Calculated properties

DFT (r2SCAN) run on Cr2LiN3 (Cmcm) finished: shortest Cr–N distance = 1.78 Å, shortest Li–N distance = 2.05 Å
DFT (r2SCAN) run on BeF5MgNa (C2/c) finished: principal component of the electric field gradient at the sodium site = 1.64 ×10²¹ V/m², quadrupole asymmetry parameter for sodium = 0.86, Na quadrupolar coupling constant CQ (absolute value) = 4.12 MHz, highest pure quadrupole resonance frequency of sodium = 2.30 MHz, principal component of the electric field gradient at the magnesium site = -2.14 ×10²¹ V/m², quadrupole asymmetry parameter for magnesium = 0.14
DFT (r2SCAN) run on Li2GaAlSi2O8·2H2O (P21) finished: electron effective mass along [010] = 0.52 m₀, electron effective mass along [10−1] = 0.54 m₀, electron effective mass at 16° from [101] = 0.55 m₀
r2SCAN+rVV10 run on RbNa3Ag2As2 (Pm) finished: hole effective mass along [010] = 0.24 m₀, hole mass mh at 8 degrees from [101] = 1.3 m₀, hole mass mh at 13 degrees from [10−1] = 2.7 m₀
DFT (r2SCAN) run on ZnInAlO4 (Cmcm) finished: number of electrons in occupied 3d states per Zn atom = 9.9, normalized first moment of the occupied Zn 3d projected density of states about the VBM = -4.71 eV, number of electrons in occupied 5s states per In atom = 0.5, normalized first moment of the occupied In 5s projected density of states about the VBM = -5.42 eV, number of electrons in occupied 5p states per In atom = 0.7, normalized first moment of the occupied In 5p projected density of states about the VBM = -3.86 eV
r2SCAN+U run on double perovskite Ca2MnO6W finished: elastic stiffness C44 = 88.1 GPa, elastic stiffness C55 = 71.5 GPa, elastic stiffness C66 = 59.3 GPa, elastic stiffness C15 = 2.5 GPa, elastic stiffness C25 = -4.9 GPa, elastic stiffness C35 = 10.2 GPa
r2SCAN+rVV10 run on BaBr7Na5 (Cmcm) finished: mean Na Bader volume = 9.5 Å^3, mean Ba Bader volume = 27.1 Å^3, mean Br Bader volume = 41.3 Å^3
r2SCAN+rVV10 run on FeNbTe2 (Pmna) finished: local magnetic moment on Fe = 2.52 Bohr magnetons, local magnetic moment on Nb = -0.37 Bohr magnetons
r2SCAN+U run on cobalt metaborate (C2/c) finished: principal component of the electric field gradient at the cobalt site = 10.1 ×10²¹ V/m², quadrupole asymmetry parameter for cobalt = 0.36, Co quadrupolar coupling constant CQ (absolute value) = 103 MHz, highest pure quadrupole resonance frequency of cobalt = 21.7 MHz, principal component of the electric field gradient at the boron site = -0.59 ×10²¹ V/m², quadrupole asymmetry parameter for boron = 0.72
DFT (r2SCAN) run on NiPt2Sc4Zn (R-3m) finished: shortest Sc–Ni distance = 2.75 Å, shortest Sc–Pt distance = 2.78 Å, shortest Sc–Zn distance = 2.85 Å
DFT (r2SCAN) run on Co4HfNi (F-43m) finished: shortest Co–Co bond length = 2.35 Å, shortest Co–Ni distance = 2.77 Å, shortest Hf–Co distance = 2.77 Å
r2SCAN+rVV10 run on BeCsScTe3 (Cmcm) finished: valence-band separation Ev1 − Ev2 = 0.22 eV
hybrid DFT (HSE06) run on Mn5NiO24P6 (R3) finished: calculated band gap = 1.50 eV
DFT (r2SCAN) run on Sr2Zn17 (R-3m) finished: lightness (L*) = 87, a* = -1, b* coordinate in CIELAB colour space = -1, CIELAB chroma C* = 1
r2SCAN with spin–orbit coupling run on ordered Ta0.5Nb0.5O2 (C2/m) finished: spin-orbit-induced spin splitting in the valence band = 0.00 meV, VB spin-splitting coefficient α = 0.00 eV Å, spin splitting of the conduction band = 0.00 meV, k-linear conduction-band spin-splitting coefficient = 0.00 eV Å
hybrid DFT (HSE06) run on BaIn2O4 (P21/m) finished: calculated band gap = 3.70 eV; vs expt.: BaIn2O4 (monoclinic, P21/c): band gap 2.8 eV (powder, diffuse reflectance)
hybrid DFT (HSE06) run on Ba5Nb4O15 (P-3m1) finished: calculated band gap = 4.15 eV; vs expt.: band gap 3.85 eV (layered perovskite)
DFT (r2SCAN) run on Al6BaNi (P4/mmm) finished: shortest Ni–Al distance = 2.53 Å, shortest Al–Al bond length = 2.62 Å, shortest Ba–Al distance = 3.34 Å
r2SCAN+rVV10 run on Cs2O3Os (P63/mmc) finished: heat of formation = -1.44 eV per atom
DFT (r2SCAN) run on Pd14PtTe (Amm2) finished: N(EF) with SOC = 1.39 per eV per atom
DFT (r2SCAN) run on OZnZr3 (Cmcm) (remark: metallic, and in good metals electrons carry most of the heat) finished: electronic thermal conductivity κe at room temperature estimated using the Wiedemann-Franz law = 13 W/m·K, bulk/shear modulus ratio = 1.76, longitudinal acoustic velocity = 6.01 km/s, shear sound velocity = 3.42 km/s, mean acoustic wave velocity = 3.80 km/s, T_Debye = 440 K, amorphous limit of the lattice thermal conductivity = 1.1 W/m·K
r2SCAN+U run on BaCuFeCmO5 (P4mm) finished: n-type DOS effective mass = 2.4 m₀, electron effective density of states (Nc) at room temperature = 9.6e+19 cm^-3, energy distance to the next-lowest conduction band with the same spin orientation = 1.78 eV, effective mass (holes) = 2.5 m₀, DOS effective mass m*_DOS (holes) = 3.5 m₀, Nv at room temperature = 1.7e+20 cm^-3
DFT (r2SCAN) run on Pd2AuSb (P4/mmm) finished: Re(ε) at 633 nm = -8.4, imaginary part of the dielectric function at 633 nm = 21
DFT (r2SCAN) run on CaGa8Rh4 (I4/mmm) finished: bulk modulus B = 135 GPa
DFT (r2SCAN) run on CrNb2V3 (R-3m) finished: elastic stiffness C11 = 298 GPa, elastic stiffness C12 = 150 GPa, elastic stiffness C13 = 170 GPa, elastic stiffness C33 = 300 GPa, elastic stiffness C44 = 63.4 GPa, elastic stiffness C14 = 9.2 GPa
r2SCAN+rVV10 run on Nb2WSe4S2 (R3m) finished: rigidity modulus = 29.5 GPa, modulus of elasticity = 74.1 GPa, Poisson coefficient = 0.26, mass density = 6.64 g/cc, B = 38.9 GPa, universal elastic anisotropy (AU) = 5.3
r2SCAN+rVV10 run on BaCa2S3 (P-3m1) finished: shortest Ca–S distance = 2.88 Å, shortest Ba–S distance = 3.12 Å
r2SCAN with spin–orbit coupling run on ClF3Re (P-1) finished: spin-orbit-induced spin splitting in the valence band = 0.00 meV, VB spin-splitting coefficient α = 0.00 eV Å, spin splitting of the conduction band = 0.00 meV, k-linear conduction-band spin-splitting coefficient = 0.00 eV Å
r2SCAN+rVV10 run on Ba2ZnInN (P21/m) finished: mean Bader effective charge QB of Ba = 1.26 e, mean Bader effective charge QB of Zn = -0.06 e, mean Bader effective charge QB of In = -0.76 e, mean Bader effective charge QB of N = -1.70 e
DFT (r2SCAN) run on CoFe3Sc2 (P63/mmc) finished: net magnetic moment μ = 1.15 μ_B/atom
r2SCAN+rVV10 run on palladium(IV) chloride (C2/c) finished: shortest Pd–Cl distance = 2.27 Å
DFT (r2SCAN) run on Hf5Ni2Pt (Ibam) finished: shortest Ni–Ni bond length = 2.44 Å, shortest Hf–Ni distance = 2.54 Å, shortest Hf–Pt distance = 2.77 Å